| Crystal | Space group | Case | observed | Functional | Computed band gap [eV] |
|---|---|---|---|---|---|
| NaNiAlO4 | P2/m | - | - | hybrid DFT (HSE06) | 2.40 |
| tetragonal AgCuB2S4 | I-4 | - | - | DFT (r2SCAN) | 2.16 |
| CsNa2CuO2 | I4/mmm | - | - | hybrid DFT (HSE06) | 3.55 |
| monoclinic LiCa4MnRu2O12 | P2_1/c | - | - | r²SCAN+U | 0.00 |
| monoclinic CuAl2Se3Br | Cm | - | - | hybrid DFT (HSE06) | 2.46 |
| rhombohedral IrO3 | R-3c | - | - | r²SCAN+rVV10 | 0.00 |
| Sc2CoC2 | Immm | no spin | - | DFT (r2SCAN) | 0.00 |
| ZrCdAs2 | P-4m2 | - | - | DFT (r2SCAN) | 0.76 |
| tetragonal BiMgO2I | P4mm | - | - | hybrid DFT (HSE06) | 2.83 |
| CsK2Bi | Fm-3m | - | - | DFT (PBE) | 0.31 |
| TlTi2F7 | I4/mmm | - | - | hybrid DFT (HSE06) | 3.54 |
| orthorhombic Fe2ScO4 | Imma | - | - | DFT (PBE) | 0.00 |
| Ac2Pt2In | P4/mbm | - | - | DFT (r2SCAN) | 0.00 |
| layered perovskite K2ZnF4 | - | - | - | hybrid DFT (HSE06) | 6.80 |
| FeVO3 | Pnma | - | - | r²SCAN+rVV10 | 0.00 |
| triclinic TlMg2Br6 | P-1 | - | - | r²SCAN+rVV10 | 1.22 |
| monoclinic Sr3Ga2P4 | C2/c | - | - | hybrid DFT (HSE06) | 1.76 |
| rhombohedral CsAcF4 | R-3m | - | - | hybrid DFT (HSE06) | 7.89 |
| rhombohedral SrO | R3m | - | SrO (phase not stated): band gap 5.7 eV (indirect, approximate) | DFT (r2SCAN) | 2.92 |
| tetragonal Ac2PdTe4 | P4/mmm | - | - | r²SCAN+rVV10 | 0.12 |
| cotunnite-type SnCl2 | Pnma | - | band gap 3.9 eV (300 K, diffuse reflectance) | hybrid DFT (HSE06) | 3.48 |
| CsGaH2 | Cmcm | - | - | hybrid DFT (HSE06) | 1.50 |
| monoclinic Y4Fe3PdO12 | P2_1/c | - | - | DFT (r2SCAN) | 0.20 |
| rhombohedral BaGa2As2O7 | R32 | - | - | hybrid DFT (HSE06) | 5.40 |
| trigonal AsSeI | P3m1 | - | - | hybrid DFT (HSE06) | 1.72 |
| monoclinic Na2CaZn3As4 | P2_1/m | - | - | hybrid DFT (HSE06) | 0.00 |
| hexagonal UNi2Be3 | P6/mmm | - | - | DFT (r2SCAN) | 0.00 |
| orthorhombic CsPO3 | C222_1 | - | - | DD-r²SCANH with spin-orbit coupling | 9.47 |
| Y2CrO6 | Ccce | - | - | hybrid DFT (HSE06) | 2.75 |
| Pt4AlSi | P4/mmm | - | - | DFT (PBEsol) | 0.00 |
| KMn3AsSe2 | Immm | - | - | r²SCAN+rVV10 | 1.24 |
| hexagonal CeCo4B | P6/mmm | - | - | DFT (PBE) | 0.00 |